monoclinic La2FeAlO6 (space group C2/m, no. 12) by DFT (PBE) => maximum local spin moment 3.804 Bohr magnetons
Se (space group P3121) by PBE+D3(BJ) => volume per atom 24.4 A^3/atom [observed: volume = 27.10 Å³/atom (diffraction)]
SrPbPI, nanosheet by PBE+D3 (remark: doubtful) => ionization potential (IP) 6.04 eV
AlBP2 (space group P-4m2) by HSEsol => calculated smallest valence-to-conduction band gap at the same k-point 1.455 eV
monoclinic SnGeSb4Se8 (space group Cm, no. 8), uniaxial strain ∥ [100]: +1% by DFT (PBE) => volume per atom 29.3 A^3/atom
cubic perovskite CsMgF3 by PBE+U => volume per atom 15.3 A^3/atom
orthorhombic GeIn2S2Te2 (space group Imm2, no. 44) by DFT (PBEsol) => heat of formation -0.22 eV atom⁻¹
rock-salt AlN by DFT (PBEsol) => bulk modulus B 265 GPa [observed: bulk modulus = 295 GPa (powder, diamond anvil cell equation of state)]
tetragonal Ni (space group I4/mmm, no. 139) by DFT (PBEsol) => volume per atom 10.4 A^3/atom [observed: Ni (Fm-3m): volume = 10.94 Å³/atom (diffraction)]
Ba4GaTaO8 (space group C2/m), +1.2% uniaxial strain along [100] by DFT (PBE) => volume per atom 16.4 A^3/atom
rock-salt CaS (space group Fm-3m) by GW (G0W0 from LDA) => calculated E_g 4.22 eV [observed: band gap = 4.41 eV]
tetragonal SnSi2Ge3 (space group I-4m2, no. 119) by GFN1-xTB (tight binding) => softest optical mode frequency at q = 0 (negative if unstable) 45.95 cm^-1
hexagonal In2GaAlO6 (space group P-6m2, no. 187), uniaxial strain ∥ [0001]: +2.25%, transverse dimensions constant by DFT (PBEsol) => static relative permittivity 12.1
monoclinic Cd3ZnTe4 (space group Pm, no. 6) by PET-MAD-S 1.6 (machine-learned potential) => bulk modulus B 40 GPa
PdAu (space group R-3m), +2.4% biaxial strain in the (0001) plane by DFT (PBEsol) => calculated E_g 0.00 eV
BiSbI6, nanosheet, uniaxial Δa/a_0 = -2%, with a the shortest lattice vector by DFT (PBE) => electron band mass 0.49 m0
rhombohedral ScZnInO4 (space group R3m, no. 160) by AM05 => harmonic mean of the directional hole effective masses 1.922 m0
orthorhombic Ta2AsP (space group Imm2, no. 44), uniaxial strain ∥ [010]: +1% by MACE-MPA-0 (machine-learned potential) => strain energy per atom 1.389 meV atom⁻¹, tension-positive uniaxial stress 2.687 GPa
monoclinic Sn3C2Ge (space group Cm, no. 8) by PBE+D3 => density of states within about 0.4 eV of the Fermi energy 0.113 states/eV per atom
tetragonal BaO2 (space group I4/mmm, no. 139), uniaxial strain ∥ [110]: +3% by DFT (PBEsol) => length of lattice vector a 3.849 Å, lattice parameter c 6.786 Å, ρ 5.598 g/cm3, mean NN distance 1.872 Å, shortest Ba nearest-neighbour distance 2.652 Å, first-shell Ba bond distance (max.) 2.868 Å [observed: unstrained BaO2 (C11, I4/mmm): a = 3.806, c = 6.841 Å; unstrained BaO2 (tetragonal, I4/mmm): density = 5.43 g/cm³]
zinc-blende InP (space group F-43m, no. 216), +3% (001) biaxial strain by r2SCAN meta-GGA => volume per atom 26.4 A^3/atom [observed: unstrained InP (F-43m): volume = 25.41 Å³/atom (diffraction)]
trigonal Pb2SnSe3 (space group P-3m1, no. 164), external pressure of 3 GPa by DFT (PBE) => length of lattice vector a 4.278 Å, lattice parameter c 10.49 Å, ρ 7.693 g/cm3, mean NN distance 3.014 Å, shortest Pb nearest-neighbour distance 3.044 Å, first-shell Pb bond distance (max.) 3.050 Å
GeTi3O8 (space group Pmmm), on the lattice of GeSn3O8 by DFT (PBE) => electron band mass 0.37 m0
monoclinic InGaAl2P4 (space group Cm, no. 8) by r2SCAN meta-GGA => harmonic mean of the directional hole effective masses 0.321 m0
orthorhombic MoMn (space group Cmmm, no. 65), uniaxial strain ∥ [100]: +1% by DFT (PBEsol) => volume per atom 13.2 A^3/atom
orthorhombic WVO4 (space group Cmmm, no. 65) by PET-OMat-S (machine-learned potential) (remark: doubtful: it relaxed to a cell whose proportions differ from the given one's by over 8%) => bulk modulus B 211 GPa
rock-salt InN (space group Fm-3m) by DFT-LDA (remark: doubtful) => density of states within about 0.2 eV of the Fermi energy 0.041 states/eV per atom
tetragonal Li2Cd5 (space group P4/mbm, no. 127) by MS2 (remark: doubtful) => density of states within about 0.4 eV of the Fermi energy 0.314 states/eV per atom
tetragonal TlInClBr (space group P4mm, no. 99), uniaxial strain ∥ [001]: +1% by PET-OMat-S (machine-learned potential) => volume per atom 31.9 A^3/atom
monoclinic TiSnTe4 (space group P2/m, no. 10), at the lattice parameters of TiPtTe4 by DFT (PBE) => calculated E_g 0.00 eV
cubic NiCo2Si (space group Fm-3m, no. 225) by DFT (PBEsol) => softest optical mode frequency at q = 0 (negative if unstable) 188.3 cm^-1
tetragonal Bi2O2Se (space group I4/mmm, no. 139), uniaxial strain ∥ [001]: +3% by MACE-MPA-0+D3(BJ) (machine-learned potential) (remark: without LO-TO splitting) => highest Γ-point phonon frequency 436 cm^-1